{"compound": "Pb2Y3SbTe8", "space_group": "C2/m, No. 12", "method": "r2SCAN+rVV10", "min. optical phonon freq. (Γ point) [cm^-1]": 27, "ω_max(Γ) with LO–TO splitting [cm^-1]": 192, "average frequency of the IR-active modes [cm^-1]": 57}
{"compound": "TiMoRuTe", "space_group": "P4/nmm, No. 129", "system": "element: Te", "method": "harmonic phonons in HSE06 (as a correction to r2SCAN's)", "1D u_rms (Te, 0 K, HSE06) [Å]": 0.0302, "1D u_rms (Te, 298 K, HSE06) [Å]": 0.056}
{"compound": "HgIn", "space_group": "P4/mmm, No. 123", "method": "r2SCAN+rVV10", "V/N [A^3/atom]": 24.6, "observed": "HgIn (R-3m): volume = 24.34 Å³/atom (diffraction)"}
{"compound": "Sr2RuC18H18Br6", "space_group": "P-1, No. 2", "method": "the Bethe-Salpeter equation (on r2SCAN's bands)", "BSE binding energy of the lowest singlet exciton [eV]": 1.987, "E(S_1) − E(T_1) [meV]": 473.1, "energy difference ΔE between the first non-dark singlet state and the lowest singlet state [meV]": 1701}